rhombohedral ordered Na0.5Li0.5Ta0.5Nb0.5O3 (space group R3, #146)
functional: DFT (PBE)
remark: doubtful: it includes the strain energy of another functional's geometry
formation energy per atom: -2.6 eV per atom

rocksalt BaSe (space group Fm-3m, #225)
functional: DFT (PBE)
Poisson's ratio (Hill): 0.249
polycrystalline longitudinal elastic wave velocity v_l: 3.656 km s⁻¹
polycrystalline transverse sound velocity: 2.112 km s⁻¹
θ_D from elastic constants: 208.9 K

trigonal Co3Ni4Cu3 (space group P3m1, #156), (0001) plane strained biaxially by -3%, remaining dimensions unchanged
functional: DFT (PBEsol)
magnetic moment: 0.6 μB/atom

tetragonal NaLiPdH4 (space group I-4m2, #119)
functional: DFT-LDA
remark: doubtful: it includes the strain energy of another functional's geometry
formation energy per atom: -0.4 eV per atom

orthorhombic Hf3SnO8 (space group Fmm2, #42)
functional: SevenNet-0 (machine-learned potential)
cell volume per atom: 11 Å³/atom

Al5P4As (space group R3m)
functional: DFT (PBE)
calculated density: 2.593 g cm⁻³
mean NN distance: 2.391 angstrom
unit cell dimension a: 3.924 angstrom
c-axis lattice parameter: 48.07 angstrom
mean Al-site bond distance (CN = 4): 2.404 angstrom

rorisite (CaFCl) (space group P4/nmm, #129), at 10 GPa
functional: PET-OMat-S+D3(BJ) (machine-learned potential)
cell volume per atom: 15 Å³/atom
measured: CaFCl (P4/nmm) at ambient pressure: volume = 17.23 Å³/atom (diffraction)

trigonal ordered MoSSe0.5Te0.5 (space group P3m1, #156), +2.4% (0001) biaxial strain
functional: PBE+D3(BJ)
strain perpendicular to the (0001) plane: -1.145 %